At the LC-ωPBE-D3(BJ)/SMD//B3LYP-D4 with no outer waters level, the aqueous conversion of [Zn(C2H2O2S)(H2O)4] (octahedral, singlet, ligand bound by 1 carboxyl O and 1 thiol S) to [Zn(C2H2O2S)(H2O)2] (tetrahedral, singlet, ligand bound by 1 carboxyl O and 1 thiol S) (balanced by liquid water; ligand, in any protonation state: thioglycolate) (remark: not checked against measurements) shows a standard free energy change ΔG° at 25 °C of -19.2 kJ/mol.
At the ωB97X-D3(BJ) level, gaseous ReO(OMe)⁻ (doublet, anion of: methoxooxorhenium) shows a zero point energy (ZPE) of 1.183 eV and a highest harmonic vibrational frequency of 3038 cm^-1.
At the CCSD(T)//ωB97X-D3(BJ) level, dissociative electron attachment to gas-phase ReH4 yielding ReH3⁻ + H (remark: not checked against measurements) shows a 0 K thermochemical threshold energy of 1.37 eV.
At the r²SCAN level, an O atom (bonded to 1 In and 3 Zn at 1.93 to 2.11 Å) in non-crystalline In–Ga–Zn oxide with [In]:[Ga]:[Zn] = 5:1:6 (defect-free, quenched sample 3) (remark: such values missed their lab check; a learned potential made the glass) shows an electric quadrupole coupling constant C_Q of the O-17 nucleus of 0.94 MHz and an EFG asymmetry parameter η of 0.85.
At the r2SCAN-D4/SMD//B3LYP-D4 with no outer waters level, the aqueous conversion of [Zn(C2H3N3)2(H2O)4]²⁺ (octahedral, singlet, ligand bound by 2 ring N, protonated at ring N ×2) to [Zn(C2H3N3)2(H2O)2]²⁺ (tetrahedral, singlet, ligand bound by 2 ring N, protonated at ring N ×2) (balanced by liquid water; ligand, in any protonation state: 1,2,4-triazole) (remark: not checked against measurements) shows a standard free energy change ΔG° at 25 °C of 5.8 kJ/mol.
At the r2SCAN-D4//ωB97X-D3(BJ) level, the gas-phase dissociative ionization e⁻ + BCl2I → BClI⁺ + Cl + 2 e⁻ (remark: not checked against measurements) shows a 0 K thermochemical threshold energy of 12.02 eV.
At the HSE06-D3(BJ)//r2SCAN+rVV10 level, the reaction Mg* + 2 Cl* + 2 NMe3(g) → Mg vacancy + MgCl2(NMe3)2(g) at a top Mg atom (originally bonded to 5 Cl) on MgCl2 (10-14) surface (1.56 nm² cell) (remark: not checked against measurements) shows an overall energy of reaction per atom etched of 0.86 eV.
At the optB88-vdW//r2SCAN+rVV10 level, tricarbonyl(trimethylenemethane)ruthenium adsorbed on a full inhibitor layer of butyltrihydroxysilane (bound by Si(nBu)(OH)3 → SiC4H11O3* + ½ H2; 5.6 per nm²) on bare TiN(100) (1.78 nm² cell) (remark: not checked against measurements; its electronic state is in doubt) shows an energy change on adsorption of the intact molecule (negative if bound) of -0.49 eV.
According to rev-vdW-DF2, tetragonal Nb5Si3 in I4/mcm, tetragonal has an average volume per atom of 16.1 Å³/atom. As measured, it has a volume of 15.91 Å³/atom (diffraction).
At the HSE06 level, a P–vacancy defect pair (P_{Si}–v_{N}) in beta-Si3N4 in P6_3/m, hexagonal (in its lowest form at each charge) (remark: not checked against measurements) shows a defect relaxation volume for q = 0 of -3.8 Å³, a biaxial strain coefficient of the formation energy, (001) plane, tensile strain positive, charge state q = 0 of 229 meV/%, a rate of change of the formation energy with uniaxial-stress tensile strain along [100], q = 0, lowest value over orientations of 29 meV/% and a strain derivative of the defect formation energy for uniaxial stress along [100] (tensile strain positive), charge state 0, maximum over defect orientations of 97 meV/%.
According to r2SCAN + one-dimensional multiphonon theory with HSE06 coupling, Rh in an interstitial position (Rh_{i}) in diamond cubic Si (net spin 2 μB at charge +1 and 1 μB at charge 0) (remark: such values missed their lab check badly, and real capture can be far faster) has a direct multiphonon hole capture cross-section at 300 K, charge state 0 of 4e-15 cm².
At the r2SCAN with HSE06 band edges level, a P-for-Be substitution (P_{Be}) in bromellite (BeO) (remark: an unsure finite-size correction; such peaks were too low in GaN) shows a peak emission energy Eem for hole capture at charge +2 (if radiative) of 1.79 eV.
According to rev-vdW-DF2, atomic H adsorbed on Mo(110) precovered with 7.1 SiCl per nm² (1.12 nm² cell) has a net charge of the adsorbed species by Bader analysis of -0.39 e, an adsorption-induced work function change of -0.02 eV and a highest-frequency harmonic mode of the adsorbate of 1136 cm^-1.
At the r2SCAN+rVV10 level, one CH4 molecule in amorphous Si4O5N2 (at one cell's bottleneck, in a ring of 8 Si, 3 N and 5 O atoms, centred 1.9 Å from the nearest atom of the undisturbed glass, closest contact H to O 2.10 Å) (remark: a learned potential made the glass) shows a hop length of 6.7 Å, a maximum host-atom displacement between the endpoints of the migration step of 0.1 Å, an ETS − E(shallower site) for that single hop at coarser settings of 1.55 eV and an activation energy for that single hop out of the deeper well (coarser computational settings) of 1.72 eV.
At the r2SCAN-D4//ωB97X-D3(BJ) level, the electron-induced heterolytic cleavage FeBr2(CO)2 → FeBr(CO)2⁺ + Br⁻ in the gas phase (remark: not checked against measurements) shows a 0 K thermochemical threshold energy of 7.45 eV.
According to r2SCAN-D4//ωB97X-D3(BJ), the gas-phase ion-pair formation e⁻ + W(CO)3(PH3) → W(CO)2(PH3)⁻ + CO⁺ + e⁻ (remark: not checked against measurements) has a 0 K thermochemical threshold energy of 14.89 eV.